P1 Ru1 S1 (space group P2_13) by r2SCAN+rVV10 (remark: the crystal is unstable) → decomposition energy for release of solid S 0.15 eV per S atom
Mn1 S5 Zn4 (space group P3m1) by r2SCAN → volume per atom 20.0 Å3/atom
stannite Cu2ZnSiTe4 by r2SCAN → K0 56 GPa
(02-21) Al3 Ir1 Zr2 surface (space group R-3m) by r2SCAN → surface formation energy 1.88 J/m2
fluorite-type NbH2 (space group Fm-3m) by r2SCAN → ΔE for H2 release 0.50 eV per molecule, relative mass loss Δm/m0 for the first H2 release step 1.06 %
Zn3MnS4 (space group P3m1) by r2SCAN+rVV10 → modulus of elasticity in shear 29 GPa, Young's modulus (Y) 77 GPa
Sb1 Sc4 Te3 (space group P6_3/mmc) by r2SCAN → formation energy -1.31 eV per atom
B2 HfCo (space group Pm-3m), (110) surface by r2SCAN → surface formation energy 2.24 J/m2
Nb1 Se8 Zr3 (space group R-3m) by r2SCAN+rVV10 → formation energy -1.38 eV per atom
H1 In1 O2 (space group Pmn2_1) by derived from DFT (r2SCAN) → starting DFT (r2SCAN) gap for G0W0 2.55 eV
Ba4 Mg1 N6 Si2 (space group Fddd) by r2SCAN+rVV10 → formation energy -1.22 eV per atom
Ga1 P1 S2 Se2 (space group P2_1/c), start: r²SCAN by derived from DFT (r2SCAN) → starting DFT (r2SCAN) gap for G0W0 2.24 eV
BaSCl (space group Immm) by r2SCAN+rVV10 → formation energy -2.32 eV per atom
Hf1 O3 Ra1 (space group Pm-3m) by r2SCAN → K0 168 GPa
CrVO3 (space group R-3), along: 0 0 1 by r2SCAN+U → theoretical tensile strength along c 49.0 GPa, strain at ultimate tensile strength (UTS) 18 %
Co1 Ge1 Mn2 (space group I-4m2) by r2SCAN → magnetization M 0.25 μB/atom [experimental value: Co1 Ge1 Mn2 (F-43m): saturation moment per atom 0.7475 μB (polycrystal, 5 K, SQUID)]
Sr1 Te2 (space group I4/mcm) by r2SCAN → modulus of elasticity in shear 20.9 GPa, Young's modulus (Y) 52.2 GPa
Ba2 Cl1 Cu1 O2 (space group R-3m) by r2SCAN+rVV10 → modulus of elasticity in shear 15 GPa, Young's modulus (Y) 42 GPa
(20-1) S1 Si1 Te1 surface (space group C2/m) by r2SCAN+rVV10 → surface formation energy 0.14 J/m2
O4 Ti2 V1 (space group C222_1) by r2SCAN+U → calculated Eg (direct) 1.16 eV
Ba5 Cl6 O4 Si1 (space group C2/c) by r2SCAN → K0 37 GPa
Mn1 Ni2 (space group Cmmm) by r2SCAN → crystallographic density Dx 8.30 g/cc, signed distance to the hull of all other phases (positive above) 39 meV per atom, energy of cohesion 4.37 eV per atom, N(EF) 0.54 per eV per atom
(001) Al4 Fe1 Mn1 surface (space group P4/mmm) by r2SCAN → surface formation energy 1.50 J/m2
scheelite-type CaMoO4 (space group I4_1/a) by diffusion Monte Carlo on cohesion (with LDA's fixed nodes) → atomisation energy per atom calculated with diffusion QMC 5.76 eV per atom
eta-Mn3N2 (space group I4/mmm) by r2SCAN+DMFT at 600 K → share of a single magnetic ion species in the poorer gap edge's states by dynamical mean field theory (DMFT) 0.00 %, mean long-time local moment on manganese in dynamical mean-field theory 3.58 μ_B
(10-1) N2 Rb1 surface (space group Immm) by r2SCAN → electron work function 1.31 eV
Ca4 Se5 Y1 (space group I4/mmm) by r2SCAN → crystallographic density Dx 4.20 g/cc, signed distance to the hull of all other phases (positive above) 10 meV per atom, energy of cohesion 4.77 eV per atom, N(EF) 0.16 per eV per atom
(110) Al1 Ga1 O4 Zn1 surface (space group Imma) by r2SCAN (remark: may be polar) → surface formation energy 2.04 J/m2
In2SiTe (space group I-42d) by AFQMC on cohesion (against r2SCAN+rVV10) → ΔE_coh (AFQMC − DFT) -0.08 eV per atom
Fe1 Tc1 Ti2 (space group Fm-3m) by PBEsol+DMFT at 600 K with a fixed double counting → magnetic-ion character at the poorer band edge in DMFT, set to 0 if gapless or if a wide band determines the gap 0.00 %, mean long-time local moment on iron in dynamical mean-field theory 0.28 μ_B
Li3NiO3 (space group Pnnm) by r2SCAN+U → volume per atom 9.6 Å3/atom
Ba1 Ca2 N2 (space group P-3m1) by r2SCAN+rVV10 → crystallographic density Dx 4.13 g/cc, signed distance to the hull of all other phases (positive above) 61 meV per atom, energy of cohesion 4.07 eV per atom